## tetragonal UScO4 [P4/mmm]
r2SCAN results
theoretical density: 8.24 g/cc
energy relative to competing phases: 29 meV/atom
atomization energy per atom: 7.12 eV/atom

## monoclinic Rh3Te3BrCl2 [C2/m]
HSE06 results
calculated band gap: 1.60 eV

## hexagonal Sn3Zr5 [P63/mcm]
r2SCAN results
theoretical density: 7.40 g/cc
energy relative to competing phases: -29 meV/atom
atomization energy per atom: 5.41 eV/atom
D(EF): 0.49 per eV per atom

## cubic TcSc [Pm-3m]
r2SCAN results
theoretical density: 6.92 g/cc
atomization energy per atom: 5.16 eV/atom
D(EF): 1.276 per eV per atom

## tetragonal AgNaRb2Br6 [I4/m]
r2SCAN+rVV10 results
V/N: 31.9 Å3/atom

## tetragonal TiYGe [P4/nmm]
PBE results
magnetic moment: 0.08 μB/atom

## cubic Ir2TaLu [Fm-3m]
r2SCAN results
calculated band gap: 0.00 eV

## trigonal NiGa2S4 (nickel gallium sulfide) [P-3m1]
r2SCAN+rVV10 results
theoretical density: 3.99 g/cc
energy relative to competing phases: -21 meV/atom

## RbVWCl6 [P3m1]
r2SCAN+U results
magnetic moment: 0.00 μB/atom

## WS2 [C2/m]
PBE results
magnetic moment: 0.00 μB/atom

## tetragonal HgF2 (mercuric fluoride) [I41/amd]
PBE results
E_f: -1.38 eV/atom
expt.: HgF2 (cubic, Fm-3m): formation enthalpy = -422.6 kJ/mol (298 K)

## CaPrGa2 [Amm2]
r2SCAN results
theoretical density: 5.01 g/cc
energy relative to competing phases: 21 meV/atom
D(EF): 0.67 per eV per atom

## IrBe5 [F-43m]
r2SCAN results
theoretical density: 7.55 g/cc
energy relative to competing phases: -84 meV/atom
atomization energy per atom: 4.79 eV/atom
D(EF): 0.30 per eV per atom

## CsCl-type AuEr
r2SCAN results
theoretical density: 13.66 g/cc
energy relative to competing phases: 31 meV/atom
D(EF): 0.45 per eV per atom

## hexagonal Zr2Tl3Br9 [P63/m]
HSE06 results
calculated band gap: 1.47 eV

## orthorhombic Rb2MnCl4 (rubidium tetrachloromanganate(II)) [Pbam]
r2SCAN results
largest atomic magnetic moment: 4.41 Bohr magnetons
saturation magnetisation μ_0M_s: 0.00 T
E(lowest non-FM order) − E(FM): -3 meV per magnetic atom
expt.: Rb2MnCl4 (tetragonal, I4/mmm): ordered moment = 4.4 μB (for Mn, 4.2 K)

## monoclinic SbO2H5Cl6 [C2/c]
r2SCAN+D4 results
V/N: 17.4 Å3/atom

## cubic Ru2CoO4 [Fd-3m]
r2SCAN+U results
E_f: -1.08 eV/atom

## orthorhombic V2TaFeO8 [Cmmm]
r2SCAN+U results
largest atomic magnetic moment: 3.98 Bohr magnetons
saturation magnetisation μ_0M_s: 0.00 T
E(lowest non-FM order) − E(FM): -34 meV per magnetic atom

## tetragonal Pd2RbAs2 [I4/mmm]
r2SCAN results
E_f: -0.48 eV/atom

## cubic Rb2SnCl6 (rubidium hexachlorostannate) [Fm-3m]
r2SCAN+rVV10 results
V/N: 27.9 Å3/atom
expt.: volume = 28.94 Å³/atom (diffraction)

## orthorhombic TaKS3 [Cmc21]
HSE06 results
V/N: 28.9 Å3/atom

## tetragonal W2YCsO8 [P4/nnc]
HSE06 results
magnetic moment: 0.00 μB/atom

## hexagonal Ta4TiN5 [P63/mmc], compare: mixture
PBEsol results
volume V from the PBE functional revised for solids (PBEsol): 10.33 Å3/atom
formation energy calculated with the PBEsol functional: -1.434 eV/atom
maximum local magnetic moment (PBEsol): 0.00 Bohr magnetons

## YReB4 [Cmmm]
PBE results
bulk modulus K: 232 GPa

## Li3CoMnO5 [C2/m]
r2SCAN results
magnetic moment: 0.00 μB/atom

## trigonal GeAs4Te7 [P-3m1]
HSE06 results
calculated band gap: 0.31 eV

## orthorhombic BeMnB [Pnma]
r2SCAN results
calculated band gap: 0.00 eV

## La2PtI2 [R-3m]
r2SCAN+rVV10 results
calculated band gap: 0.00 eV

## (AsCl3)(AsOCl3) [P-1]
r2SCAN+rVV10 results
theoretical density: 2.71 g/cc
energy relative to competing phases: 14 meV/atom
atomization energy per atom: 2.73 eV/atom

## tetragonal In3Au2CuHf3 [I-4m2]
r2SCAN results
magnetic moment: 0.00 μB/atom

## tetragonal Li5CCl [P4/mmm]
r2SCAN+rVV10 results
V/N: 12.8 Å3/atom